Simulation summary

KSrPSe$_4$ (space group P2$_1$/m), H$_{i}$ center by r²SCAN+rVV10, against HSE06's band edges → distance of the deepest charge transition level from the closer band edge 1.15 eV, donor level below the CBM 1.15 eV, acceptor ionisation energy (E$_A$ − E$_V$) 1.34 eV
CH$_2$ClI by r²SCAN-D4 → lattice energy of the crystal (U$_L$) 50.2 kJ mol⁻¹
zinc-blende InAs (space group F-43m), (331) surface by r²SCAN+rVV10 (remark: may be polar) → surface energy σ 0.9 J/m²; vs lab value: InAs (F-43m): surface energy 0.43 J/m² (single crystal, (110) face, indentation)
wolframite-type MgMoO$_4$ (space group P2/c) by hybrid DFT (HSE06) → calculated minimum direct band gap 3.95 eV; vs lab value: MgMoO4 (C2/m): band gap 4.97 eV (single crystal, optical absorption edge)
Ru2TbSi2 (space group #139), (001) surface plane by DFT (r2SCAN) → work function φ 2.5 eV
Na3Cu3Se2S (space group Cmcm) by the study of doping limits (r²SCAN+rVV10, against HSE06's band edges) → p-type doping limit above the VBM -1.37 eV, upper limit of the Fermi level under n-type doping, measured down from the CBM 1.04 eV
La$_2$Br$_3$Cl$_3$ (space group P$\bar{6}$) by r²SCAN+D3 → calculated band gap 4.0 eV
CsY$_2$Te$_3$ (space group P$\bar{6}$m2) by DFT (PBE) → volume per atom 36 Å³/atom
CsHf2TiTe2 (space group P4/mmm) by r²SCAN+rVV10 → crystallographic density D$_x$ 8.39 g/cc, cohesive energy E$_c$ 4.73 eV/atom, DOS(E$_F$) 0.52 per eV per atom
SnSe$_2$ (space group P$\bar{3}$c1) by optB86b-vdW → formation energy per atom -0.3 eV/atom; vs lab value: SnSe2 (P-3m1): formation enthalpy -124.7 kJ/mol (298 K)
H3CO–Si(O)(O)–Si–PH2 dimers at −0.5% strain by DFT (PBE) → strain and crowding energy E$_{strain}$+crowding 0.69 eV per dimer, ionisation potential 4.22 eV
TlOF (space group P$\bar{4}$3m) by DFT (r2SCAN) → crystallographic density D$_x$ 9.81 g/cc, cohesive energy E$_c$ 3.22 eV/atom, DOS(E$_F$) 0.06 per eV per atom; vs lab value: TlOF (cubic, I213): density 9.9 g/cm³